Q: What does r2SCAN+U give for Nb6V3O11 [P-3m1, No. 164]?
A: The volumetric mass density is 6.42 g cm⁻³ and the formation energy ΔE_cp relative to the most competing phases is 16 meV per atom.

Task: estimate the a learned potential, on a structure that the potential relaxed and DFT didn't result for SeO2 [P6_3, No. 173].
Answer: V_MLIP (MLIP-relaxed geometry, not DFT-relaxed) 18.63 Å^3/atom, MLIP formation energy (MLIP-relaxed structure, no DFT relaxation) -0.700 eV/atom and energy relative to competing phases from a machine-learning potential, on a geometry optimized with the potential but not with DFT 96 meV per atom
In the lab, SeO2 (P42/mbc) shows a volume of 14.75 Å³/atom (286 K, diffraction) and a formation enthalpy of -225 kJ/mol (298 K).

Q: What does DFT-PBEsol give for ZrTa2Nb5 [I4/mmm, No. 139]?
A: The bulk modulus is 174 GPa.

Task: estimate the DFT-HSE06 result for HgTaO3 [P-4c2, No. 116].
Answer: computed direct gap E_g^dir 4.48 eV

Task: estimate the DFT-r2SCAN result for ScAl20N19 [P3m1, No. 156].
Answer: G 111 GPa and modulus of elasticity 279 GPa

Q: What does DFT-HSE06 give for Ca4LaBiTa2O12 [P1, No. 1]?
A: The computed direct gap E_g^dir is 5.02 eV.

Q: What does r2SCAN+rVV10 give for Cs2RbAsTe3 [C2/c] (temperature: 300)?
A: The highest principal lattice thermal conductivity (LTC) at 300 K from an r2SCAN phonon BTE calculation is 0.32 W/(m·K), the κ_L (avg., isotopically pure, 300 K, r2SCAN-BTE) is 0.27 W/(m·K), the four-phonon contribution to the total scattering rate of heat-carrying phonons at 300 K (BTE, r2SCAN) is 11.5 %, the r2SCAN BTE mean free path Λ_50 at 50% thermal conductivity accumulation at 300 K is 8.1 nm, the BTE-calculated LTC along the a axis at 300 K using r2SCAN is 0.29 W/(m·K) and the κ_L along b at 300 K (r2SCAN, phonon BTE) is 0.23 W/(m·K).

Task: estimate the DFT-r2SCAN result for Si7As5 [P2/m, No. 10].
Answer: bulk modulus 31 GPa